Computed values

HSE06 gives Ti3Mo3N4 (space group P4mm) an E_form of -1.1 eV atom⁻¹. r2SCAN+rVV10 predicts that IrSiTe (space group P21/c) has a V/N of 19 Å³ per atom. r2SCAN predicts that TaHfSe4 (space group C2/m) has a calculated energy band gap of 0.0 eV. PET-OMat-S (machine-learned potential) gives Ca2PtPd (space group P4/mmm) a bulk modulus B_0 of 63 GPa. HISS gives Ga5N3As2 (space group R3m) a V/N of 15 Å³ per atom. PET-MAD-S 1.6 (machine-learned potential) gives PbBaS2 (space group Pm) a min. optical phonon freq. at Γ (imag. as negative) of 54.14 cm^-1. r2SCAN gives RhMnHf2 (space group P4/mmm) (+1.6% strain along [110], no Poisson relaxation) an average nearest-neighbor distance of 2.744 Å, a shortest Mn–neighbor distance in the first coordination shell of 2.723 Å and a distance from Mn to its farthest first-shell neighbor of 2.753 Å. r2SCAN gives ordered Mo0.5W2.5Pt (space group C2/m) a V/N of 16 Å³ per atom. HSE06 gives Li4AgCl5 (space group R-3m) a m_e* of 0.71 m0. PET-OMat-S (machine-learned potential) predicts that GaCs2Cl5 (space group I4mm) has a V/N of 37 Å³ per atom. PBEsol predicts that Al3CuSc3Si2 (space group P-62m) has a near-Fermi-level density of states (DOS, window half-width ≈ 0.2 eV) of 0.523 states/eV per atom, a polycrystalline shear modulus in the Voigt-Reuss-Hill approximation of 73.36 GPa, a Young's modulus (Voigt–Reuss–Hill average) of 179.1 GPa, an elastic constant C11 of 188.8 GPa, an elastic constant C12 of 66.07 GPa and an elastic constant C13 of 65.24 GPa. PET-OMAD-S (machine-learned potential) predicts that PbS (lead sulphide) (space group P21/m) has a V/N of 29 Å³ per atom. Measurements on PbS (Fm-3m) find a volume of 26.15 Å³/atom (diffraction). r2SCAN predicts that Ag2TeI4 (space group I4/m) (+0.8% biaxial strain in the (100) plane) has a min. optical phonon freq. at Γ (imag. as negative) of 31.97 cm^-1. MS2 predicts that GaCoNi2 (space group F-43m) has a calculated energy band gap of 0.0 eV. r2SCAN predicts that ordered Sc0.625Ga0.375N (space group Pmmm) has a hole effective mass (harmonic mean over directions) of 0.358 m0. HLE17 gives Al2SrBa2As4 (space group C2/m) (remark: doubtful) a hole effective mass (harmonic mean over directions) of 0.701 m0. rVV10 predicts that ordered W0.25Mo0.75Se2 (space group P-6m2) (uniaxially strained by +0.75% along [11-20]) (remark: without LO-TO splitting) has a maximum zone-center phonon frequency (no LO-TO splitting) of 330 cm^-1. r2SCAN gives CuScS2 (space group P3m1) (remark: without LO-TO splitting) a maximum zone-center phonon frequency (no LO-TO splitting) of 371 cm^-1. r2SCAN+D3(BJ) predicts that GeNH6F (space group R3m) (remark: without LO-TO splitting) has a maximum zone-center phonon frequency (no LO-TO splitting) of 2987 cm^-1. PET-OMAD-S (machine-learned potential) predicts that Al2InNP2 (space group I-4m2) has a min. optical phonon freq. at Γ (imag. as negative) of 46.52 cm^-1. vdW-DF2 predicts that NiVP2 (space group P63/mmc) has an E_form of -0.4 eV atom⁻¹. PBEsol predicts that Ru3Zr5 (space group P4/mmm) (-2.25% strain along [110], no Poisson relaxation) has a min. optical phonon freq. at Γ (imag. as negative) of 63.89 cm^-1. r2SCAN predicts that CsKAg2ZrS4 (space group P2) (+2.4% biaxial strain in the (010) plane) has a distance from S to its farthest first-shell neighbor of 2.634 Å and a strain component in the direction normal to (010) of -0.952 %. WC gives CrMgSr2O6 (space group I4/m) a calculated minimum direct band gap of 0.391 eV. HISS+SOC gives Al3RhRu2 (space group Cmmm) a calculated energy band gap of 0.0 eV. MS-B86bl gives MoZr2TiN4 (space group P3m1) (fixed TiNb2MoN4 cell) a total magnetic moment per atom of 0.1 μB/atom. r2SCAN gives MgAuCsTe2 (space group Cmme) (+3% (010) biaxial strain, out-of-plane dimension fixed) a strain energy per atom of 7.155 meV atom⁻¹ and a mean in-plane stress (negative in compression) of 0.975 GPa. revTPSS gives NbAu3Se2STe (space group Cm) (remark: doubtful: it includes the strain energy of another functional's geometry) an E_form of -0.2 eV atom⁻¹. HSE03 gives Al3NiCoRu (space group P4mm) (biaxial ε_∥ = -1%, (110) plane) a V/N of 12 Å³ per atom. HSE06 predicts that PbO2 (lead(IV) oxide) (space group C2/m) (uniaxially strained by +3% along [010]) (remark: doubtful) has a calculated energy band gap of 0.7 eV. As measured, unstrained PbO2 (β, P42/mnm) has an optical gap of 1.7 eV. PBEsol gives ordered In0.25Al0.75As (space group P-43m) (uniaxially strained by -1.6% along [001]) a min. optical phonon freq. at Γ (imag. as negative) of 65.23 cm^-1, an average lattice thermal conductivity at 300 K of 22.71 W/m-K, a lattice contribution to the thermal conductivity normal to the c axis at 300 K of 23.10 W/m-K, a c-axis phonon thermal conductivity κ_ph at T = 300 K of 21.95 W/m-K and a directionally averaged lattice thermal conductivity at 300 K without isotope scattering of 22.75 W/m-K. PET-OMAD-S (machine-learned potential) gives Al4NAs3 (space group Amm2) (+2% biaxial strain in the (010) plane) a min. optical phonon freq. at Γ (imag. as negative) of -78.81 cm^-1.